{"compound": "β-quartz germanium dioxide", "experiment": "GeO2 (rutile, P42/mnm): band gap 4.68 eV (10 K, optical absorption)", "method": "r²SCANh", "calculated smallest direct gap [eV]": 5.031}
{"compound": "Co3IrGeSi3", "space_group": "No. 146", "system": "at a pressure of 7.5 GPa", "method": "DFT-PBEsol", "lattice constant a [Å]": 6.311, "lattice constant c [Å]": 7.848, "density [g/cm³]": 9.677, "mean distance to the nearest neighbour [Å]": 2.330, "shortest distance from Co to its first shell of neighbours [Å]": 2.320, "longest distance from Co to its first shell of neighbours [Å]": 2.793}
{"compound": "GeNi2O4", "space_group": "No. 121", "experiment": "GeNi2O4 (spinel, Fd-3m): ordered moment 2.2 μB (for Ni, neutron diffraction)", "method": "DFT-r2SCAN", "largest spin moment on one atom [μB]": 1.627}
{"compound": "ZnMgAs2O7", "space_group": "No. 12", "system": "C2 chemical order, 67% hetero-pairs", "method": "DFT-PBEsol", "remark": "doubtful: the cells may differ in a second way, such as a distortion that only some of them made, so their differences needn't come from the stated change", "volume [Å³/atom]": 11.8}
{"compound": "Ni2CoRuSi8", "space_group": "No. 99", "method": "DFT-r2SCAN", "density of states within about 0.4 eV of the Fermi level [states/eV per atom]": 0.274}
{"compound": "ordered ZnGeAs0.5P1.5", "space_group": "No. 5", "system": "at a pressure of 3 GPa", "method": "DFT-PBEsol", "mean electron mass [m_e]": 0.36}
{"compound": "MoN (molybdenum mononitride)", "space_group": "No. 194", "system": "(0001) in-plane biaxial strain of +2%, no out-of-plane cell relaxation", "method": "DFT (LDA)", "remark": "without LO-TO splitting", "top optical phonon [cm-1]": 589}
{"compound": "Ti2ZrPb3O9", "space_group": "No. 25", "system": "+0.8% biaxial strain parallel to (001)", "method": "PET-OMat-S (machine-learned potential)", "energy relative to the unstrained cell [meV/atom]": 0.545, "mean in-plane stress, positive in tension [GPa]": 0.745}
{"compound": "SnCSi2O8", "space_group": "No. 143", "method": "DFT-r2SCAN", "calculated smallest direct gap [eV]": 3.281}
{"compound": "NdRh2As2", "space_group": "P4/nmm", "method": "SCAN", "remark": "doubtful", "density of states within about 0.2 eV of the Fermi level [states/eV per atom]": 0.640, "spin polarisation near the Fermi level [%]": 14.12}
{"compound": "ordered In0.75Ga0.25P", "space_group": "No. 215", "method": "PBEsol+D3(BJ)", "volume [Å³/atom]": 23.8}
{"compound": "open-framework silicon (Si24)", "system": "-3% biaxial strain parallel to (100)", "experiment": "unstrained Si (Fd-3m): volume 20.02 Å³/atom (diffraction)", "method": "spline MEAM (force field)", "volume [Å³/atom]": 20.2}
{"compound": "TiHf2WS5Se3", "space_group": "No. 6", "method": "r²SCAN+D3(BJ)", "mean distance from the Ti site to its 6 nearest neighbours [Å]": 2.496}
{"compound": "AlCuCoTi", "space_group": "No. 99", "method": "PET-OMat-S (machine-learned potential)", "elastic constant C44 [GPa]": 85.26, "Poisson's ratio (Hill average)": 0.315, "longitudinal speed of sound in a polycrystal [km/s]": 5.864, "transverse speed of sound in a polycrystal [km/s]": 3.048, "elastic Debye temperature [K]": 430.4}
{"compound": "InSc2Y3As6", "space_group": "No. 156", "method": "DFT (LDA)", "density of states within about 0.4 eV of the Fermi level [states/eV per atom]": 0.215}
{"compound": "CaCdMg2Se4", "space_group": "No. 8", "system": "+2% biaxial strain parallel to (001)", "method": "DFT-PBEsol", "hole mass (harmonic mean over directions) [m_e]": 0.708, "energy relative to the unstrained cell [meV/atom]": 3.177, "mean in-plane stress, positive in tension [GPa]": 0.911}